Simulation summary

DFT (r2SCAN) predicts that the (010) face of AgBi5Ta4O18 (No. 8) (remark: perhaps lowered by a distortion) has a γ_surf of 0.9 J/m^2.
r²SCAN+rVV10 gives Rb2CuAs (No. 63) an average volume per atom of 30 Å^3/atom.
DFT (r2SCAN) gives V_Bi (q = 0) in BiRuO4 (No. 14) (Bi-rich) a defect formation enthalpy ΔHf of 5.3 eV.
r²SCAN+U gives Y6GeV5O24 (No. 119) (remark: the magnetic order is undecided) a maximum local magnetic moment of 0.16 Bohr magnetons, a saturation magnetic polarisation Js of 0.02 T and an E(lowest non-FM order) − E(FM) of 0.0 meV per magnetic atom.
DFT (r2SCAN) predicts that Na3Ge5SbO14 (No. 150) has a rigidity modulus of 39 GPa and an E-modulus of 100 GPa.
Experiment gives InSe (R3m) a formation enthalpy of -118 kJ/mol (rhombohedral, 298 K). r²SCAN+rVV10 predicts that γ-indium(II) selenide (No. 160) has a formation energy from the elements of -0.7 eV atom⁻¹.
DFT (r2SCAN) gives Sr2Hf2Ta4N9 (C2/m) a mass per unit volume of 10.31 g/cc, an E_hull (compound itself excluded from the hull) of 97 meV/atom, a cohesive energy of the solid of 6.78 eV atom⁻¹ and a N(EF) of 0.24 per eV per atom.
DFT (r2SCAN) gives Sc3Hf4TaN8 (No. 166) a rigidity modulus of 183 GPa and an E-modulus of 445 GPa.
DFT (r2SCAN) predicts that Nb5MoSb2 (No. 134) has a magnetization M of 0.0 μB/atom.
G₀W₀@r²SCAN predicts that InAs2O6 (P63) (start: r²SCAN) has a smallest direct quasiparticle gap from G0W0 on top of r2SCAN of 5.30 eV and an offset of the smallest direct gap above the band gap in G0W0 starting from r2SCAN of 0.09 eV.
DFT (r2SCAN) predicts that the (100) face of Ba3SiO4 (No. 140) has a γ_surf of 0.3 J/m^2.
r²SCAN+rVV10 gives As9S7 (No. 1) an average volume per atom of 25 Å^3/atom.
an optimally tuned hybrid (PBE-based, with a spin-orbit correction) gives GeSCl2 (No. 33) a calculated energy difference ΔEg between the smallest direct and fundamental band gaps using the optimally tuned (OT) hybrid of 0.07 eV.
r²SCAN+U gives AgMg11Ni12O24 (No. 8) a formation energy from the elements of -2.0 eV atom⁻¹.
DFT (r2SCAN) predicts that Fe5Ni6Ga (No. 164) has a mass per unit volume of 8.54 g/cc, an E_hull (compound itself excluded from the hull) of 62 meV/atom, a cohesive energy of the solid of 4.60 eV atom⁻¹ and a N(EF) of 0.61 per eV per atom.
DFT (r2SCAN) predicts that Sc2NiGe6 (Cmce) has an average volume per atom of 17 Å^3/atom.
r²SCAN+rVV10 gives carbon dioxide-V an EST (hole) of 0.68 eV and a position of the hole polaron level relative to the valence band edge of 2.31 eV.
the study of adsorption in HSE06 (starting from r²SCAN's structures) gives the (0001) face of ordered Sr0.5Ca1.5Ge0.5Si0.5 (No. 166) (slab: large) an oxygen adsorption energy calculated with the HSE06 hybrid functional of -0.86 eV, a sulfur adsorption energy calculated with the HSE06 hybrid functional of -2.19 eV and an E_ads(O) − E_ads(S) (HSE06) of 1.32 eV.
r²SCAN+rVV10 gives Sn12Ta5Se22 (No. 1) (remark: the magnetic order is undecided) a magnetization M of 0.0 μB/atom.
DFT (r2SCAN) gives InSnTe2 (No. 166) an average volume per atom of 31 Å^3/atom.
r²SCAN+rVV10 gives the (0001) surface of In4Ga3O9(AsO4) (R-3) an electron affinity (semilocal DFT) of 8.23 eV and an ionization potential (semilocal DFT) of 10.52 eV.
Experiment gives Cu(NO3)2 (Pmn21) a volume of 12.92 Å³/atom (diffraction). r²SCAN+U+rVV10 predicts that copper dinitrate (No. 92) has an average volume per atom of 12 Å^3/atom.
DFT (r2SCAN) predicts that Zr4BN (P4122) has an average volume per atom of 18 Å^3/atom.
hybrid DFT (HSE06) gives Sc3IrO6 (No. 148) a calculated smallest valence-to-conduction band separation at the same k-point of 3.87 eV.